Simulation summary

Formula & Symmetry & Case & experiment & Theory & Result \\
\hline
K7Ag3O8 & P1, no. 1 & - & - & r2SCAN meta-GGA & Bader volume averaged over K sites 20.1 Å³; Bader volume averaged over Ag sites 19.8 Å³; Bader volume averaged over O sites 16.9 Å³ \\
Ni7AlSb2As2 & I4/mmm, no. 139 & Mössbauer hyperfine parameters of 121Sb & - & r2SCAN meta-GGA & Sb Mössbauer shift δ (w.r.t. InSb) -0.57 mm/s; signed quadrupole coupling constant (QCC) of Sb -1.82 mm/s; Vzz(Sb) 4.14 ×10²¹ V/m²; Sb quadrupolar asymmetry parameter ηQ 0.00 \\
K5Pr4Si4O16F & I-4 & - & - & r2SCAN meta-GGA & minimum Si–O interatomic distance 1.63 Å; minimum Pr–O interatomic distance 2.44 Å; minimum K–O interatomic distance 2.57 Å; minimum Pr–F interatomic distance 2.72 Å; minimum K–F interatomic distance 2.76 Å \\
C30H32N6NiO4P2S4 & P-1, no. 2 & - & - & r2SCAN+rVV10 & saturation magnetic polarisation Js 0.028 T \\
Ag2TiTe3O12 & C2/m, no. 12 & - & - & HSE06 hybrid DFT & calculated direct band gap 2.67 eV; calculated band gap including spin-orbit coupling 2.47 eV; calculated SOC-corrected minimum direct gap 2.57 eV \\
AgRu(PO4)2 & C2/m, no. 12 & - & - & r2SCAN meta-GGA & logarithmic volume derivative of the magnetic moment -0.13; hydrostatic bulk modulus 33.3 GPa \\
BaSrAuBi & F-43m & - & - & r2SCAN+rVV10 & E_above_hull 44 meV per atom; energy of cohesion 3.62 eV per atom; density 7.87 g/cm^3; energy of formation including the spin-orbit interaction -0.964 eV per atom \\
Tl2AgBrCl3 & Amm2, no. 38 & - & - & r2SCAN+rVV10 & mean Bader charge on thallium atoms 0.74 e; mean Bader charge on silver atoms 0.72 e; mean Bader charge on bromine atoms -0.47 e; mean Bader charge on chlorine atoms -0.58 e \\
Y3Mg2RhPt2Zn & Amm2 & - & - & r2SCAN meta-GGA & free-carrier plasma frequency 3.09 eV; RMS Fermi velocity 3.79 ×10⁵ m/s; figure of merit ρ0λ 20.9 ×10⁻¹⁶ Ω m²; smallest principal plasma frequency 2.65 eV; maximum plasma frequency 3.83 eV; figure of merit ρλ along the optimal transport axis 13.0 ×10⁻¹⁶ Ω m² \\
Cs2NaLaCl6 & C2/m, no. 12 & - & Cs2NaLaCl6 (ideal cryolite (elpasolite), cubic, Fm-3m): formation enthalpy = -2391 kJ/mol (single crystal, 298 K, solution calorimetry with thermochemical cycle) & r2SCAN+rVV10 & ΔEf -2.53 eV per atom \\
NbV3Mo2 & P4/mmm, no. 123 & - & - & r2SCAN meta-GGA & dip position in the reflection spectrum 410 nm; reflectance at the dip minimum 55 % \\
Sc7Pd2Te2 & Imm2, no. 44 & - & - & r2SCAN meta-GGA & density of electronic states at εF 0.83 per eV per atom \\
Sr4Pt2Ag & Cm, no. 8 & - & - & r2SCAN meta-GGA & minimum Pt–Ag interatomic distance 2.90 Å; shortest Pt–Pt distance 2.95 Å; minimum Sr–Pt interatomic distance 3.03 Å; minimum Sr–Ag interatomic distance 3.20 Å \\
InCr3Se3 & P63/m & - & - & r2SCAN meta-GGA & mean Bader charge on indium atoms 0.66 e; mean Bader charge on chromium atoms 0.82 e; mean Bader charge on selenium atoms -1.04 e \\
HfNi2Si2 & I4/mmm, no. 139 & - & - & r2SCAN meta-GGA & ΔEf -0.77 eV per atom \\
BaAgZrF7 & Pnma, no. 62 & - & - & r2SCAN meta-GGA & r²SCAN bandgap excluding SOC 4.04 eV \\
CsGdW2O8 & P-3m1 & - & - & r2SCAN meta-GGA & E_above_hull 32 meV per atom; energy of cohesion 6.32 eV per atom; density 4.96 g/cm^3; energy of formation including the spin-orbit interaction -2.694 eV per atom \\
RbIn2MoF8 & C2/m, no. 12 & - & - & r2SCAN+U & ΔEf -2.65 eV per atom \\
Ca3Ag & Pnma & - & - & r2SCAN meta-GGA & mean Bader charge on calcium atoms 1.01 e; mean Bader charge on silver atoms -3.04 e \\
K3NdSm2O6 & C2/m & - & - & r2SCAN shifted to the HSE06 gap & n∞ 1.83; electronic part of the relative permittivity (εel) 3.36; n(589 nm) 1.86; birefringence in the long-wavelength limit 0.087; Δn at 589 nm 0.095; Abbe no. 38 \\
LaRu3Ga2 & P6/mmm, no. 191 & - & - & r2SCAN meta-GGA & density of electronic states at εF 0.70 per eV per atom \\
Pt2ZrGa & Cmcm, no. 63 & - & - & r2SCAN meta-GGA & R at λ = 450 nm 51 %; R at λ = 550 nm 51 %; R at λ = 633 nm 51 %; R at λ = 650 nm 52 % \\
Mg2TiPt9 & P4/mmm, no. 123 & - & - & r2SCAN meta-GGA & partial DOS of Ti 3d states at EF per eV and Ti atom 0.50; partial DOS of Pt 5d states at EF per eV and Pt atom 0.80 \\
GdScGe2O7 & C2, no. 5 & - & - & r2SCAN meta-GGA & elastic constant C46 30.4 GPa \\
Sc4Pd3Ge & R-3m, no. 166 & - & - & r2SCAN meta-GGA & atomic volume 18.1 Å^3/atom \\
La2Rh2Sn & Immm, no. 71 & - & - & r2SCAN meta-GGA & mean Bader charge on lanthanum atoms 1.38 e; mean Bader charge on rhodium atoms -1.15 e; mean Bader charge on tin atoms -0.47 e \\
La5PTe5 & C2/m & - & - & r2SCAN+rVV10 & imaginary part of the dielectric constant due to interband transitions at 3 eV 5.5; imaginary part of the dielectric constant due to interband transitions at 5 eV 8.2 \\
Ag6AuF12 & P-1, no. 2 & - & - & r2SCAN meta-GGA & E_above_hull 38 meV per atom; energy of cohesion 2.89 eV per atom; density 6.15 g/cm^3; energy of formation including the spin-orbit interaction -1.253 eV per atom \\
NiPdO & P4/mmm, no. 123 & - & - & r2SCAN meta-GGA & logarithmic volume derivative of the magnetic moment 0.76; hydrostatic bulk modulus 166 GPa \\
simple cubic Sb & - & - & - & r2SCAN+rVV10 & mean Bader charge on antimony atoms 0.00 e \\
Ca2RhPt3Sn4 & P-4m2 & - & - & r2SCAN meta-GGA & worst-axis resistivity scaling figure of merit ρ0 × λ 74.7 ×10⁻¹⁶ Ω m² \\
CsAg2AuS2 & C2/m, no. 12 & - & - & r2SCAN+rVV10 & calculated direct band gap 2.36 eV; calculated band gap including spin-orbit coupling 1.88 eV \\